KZrF$_{5}$ (Immm) by r²SCAN → cell volume per atom 20.2 A^3/atom [lab value: KZrF5 (P-1): volume 13.64 Å³/atom (293 K, diffraction)]
GaAlB2N4 (Amm2) by PBEsol → ε(0) 10.4
BaMgPt$_{2}$In (I-4m2) by PBEsol → cell volume per atom 22.8 A^3/atom
Li$_{2}$CaOSe (P4/mmm) by r2SCAN+D4 → electron effective mass 0.40 m₀
caesium lead bromide (CsPbBr$_{3}$) (Cmcm), biaxially strained by +3.6% in the (010) plane by PBEsol → ε(0) 27.7 [lab value: unstrained CsPbBr3 (Pnma): static permittivity 20.5 (MHz dielectric measurement)]
ZrCrAu$_{8}$ (P4/m), cell parameters taken from ZrTiAu$_{8}$ by r²SCAN → magnetic moment 0.36 μB/atom
AlSiSe (R-3m), cell parameters taken from AlSiS by rev-vdW-DF2 → average nearest-neighbor distance 2.380 angstrom, average nearest-neighbor distance at the 3-coordinate Se site 2.433 angstrom
Al$_{3}$NPAs (Imm2) by PET-OMat-S (machine-learned potential) → B$_{0}$ 95 GPa
Si$_{2}$CGe (I-42d), biaxially strained by -1.5% in the (001) plane by PBEsol → strain-induced change in total energy 5.119 meV atom⁻¹, mean in-plane stress σ$_{∥}$ (positive = tensile) -3.700 GPa
C49 zirconium disilicide, under 3 GPa pressure by PBEsol → frequency of the lowest Γ-point optical mode (negative values denote imaginary frequencies) 164.0 cm⁻¹
LaWF6 (Fm-3m) by HSE06 (remark: doubtful: the result may have an error that comes from the set-up or the analysis; without LO-TO splitting) → maximum zone-center phonon frequency (no LO-TO splitting) 436 cm⁻¹
ordered Ta$_{0.5}$Nb$_{0.5}$Mo (F-43m) by HSE06 (remark: doubtful: it includes the strain energy of another functional's geometry) → formation energy from the elements -0.09 eV atom⁻¹
beryllium telluride (BeTe) (R-3m) by r2SCAN+D3(BJ) → cell volume per atom 23.4 A^3/atom
CaCdF$_{4}$ (I4$_{1}$/amd) by WC → frequency of the lowest Γ-point optical mode (negative values denote imaginary frequencies) 91.99 cm⁻¹
Sc$_{3}$Co$_{2}$Pd (P4/mmm) by HSE06 → magnetic moment 0.14 μB/atom
ordered CdS$_{0.75}$Te$_{0.25}$ (Cm) by N12 → formation energy from the elements -0.47 eV atom⁻¹
Ba$_{2}$Ni$_{3}$Ga (Pmm2) by r²SCAN → formation energy from the elements -0.04 eV atom⁻¹
ordered CoAlSi$_{0.5}$Ge$_{0.5}$ (Imma) by HSE06 → formation energy from the elements -0.32 eV atom⁻¹
HfCuSn (P4/nmm) by HSE06 → DOS within ~0.2 eV of E$_{F}$ 0.292 states/eV per atom, G$_{Hill}$ 51.27 GPa, aggregate Young's modulus Y (VRH) 134.5 GPa, elastic modulus C$_{11}$ 172.5 GPa, elastic modulus C$_{12}$ 95.87 GPa, elastic modulus C$_{13}$ 94.58 GPa
Lu$_{2}$RhNi$_{3}$ (R-3m) by r²SCAN → frequency of the lowest Γ-point optical mode (negative values denote imaginary frequencies) 97.36 cm⁻¹
TaZr$_{3}$C$_{2}$N$_{2}$ (Cmmm) by PBEsol → formation energy from the elements -1.38 eV atom⁻¹
Hf2SnS4TeSe (Cm) by r2SCAN+D3(BJ) → mean Se–neighbor distance (3 nearest neighbors) 2.675 angstrom, mean Te–neighbor distance (3 nearest neighbors) 2.924 angstrom
ordered In$_{0.6}$Al$_{0.4}$P (I-4m2) by r²SCAN → electron effective mass 0.23 m₀
Zr$_{5}$MoN$_{6}$ (P-3m1) by LDA → DOS within ~0.4 eV of E$_{F}$ 0.446 states/eV per atom
GaAl3N3As (Pm), +0.8% uniaxial strain along [100] by PBEsol (remark: without LO-TO splitting) → maximum zone-center phonon frequency (no LO-TO splitting) 701 cm⁻¹
Cs2Ga2As2O (C2/m), +2.25% shear strain between [100] and [010] by SevenNet-l3i5 (machine-learned potential) → frequency of the lowest Γ-point optical mode (negative values denote imaginary frequencies) 40.65 cm⁻¹
YLuV2O8 (I-4) by DD-RSH-CAM → calculated energy gap 5.49 eV
AlB2-type chromium diboride by OFR2 → DOS within ~0.2 eV of E$_{F}$ 0.601 states/eV per atom, average Fermi velocity 3.084 10⁵ m/s, spin polarization near the Fermi level 55.04 %, maximum site-projected spin moment 1.802 Bohr magnetons [lab value: ordered moment 0.5 μB (hexagonal C32 (AlB2-type), single crystal, for Cr, neutron scattering)]
RuLiZn2 (P4/mmm) by HSE06 → elastic modulus C$_{33}$ 169.7 GPa, elastic modulus C$_{44}$ 103.8 GPa, VRH Poisson's ratio 0.290, longitudinal sound velocity v$_{l}$ (polycrystalline) 5.177 km s⁻¹, polycrystalline transverse sound velocity 2.814 km s⁻¹, elastic Debye temperature θ$_{D}$ 394.5 K
epsilon-tantalum(III) nitride (P-62m), biaxially strained by -1.6% in the (0001) plane by r²SCAN → frequency of the lowest Γ-point optical mode (negative values denote imaginary frequencies) 151.9 cm⁻¹
CuHg$_{2}$AlTe$_{4}$ (Cm) by MACE-MPA-0 (machine-learned potential) → G$_{Hill}$ 15.17 GPa, aggregate Young's modulus Y (VRH) 40.17 GPa, VRH Poisson's ratio 0.325, longitudinal sound velocity v$_{l}$ (polycrystalline) 3.026 km s⁻¹, polycrystalline transverse sound velocity 1.542 km s⁻¹, elastic Debye temperature θ$_{D}$ 161.0 K
HfWSe2Te2 (P3m1) by r2SCAN+rVV10 → cell volume per atom 25.3 A^3/atom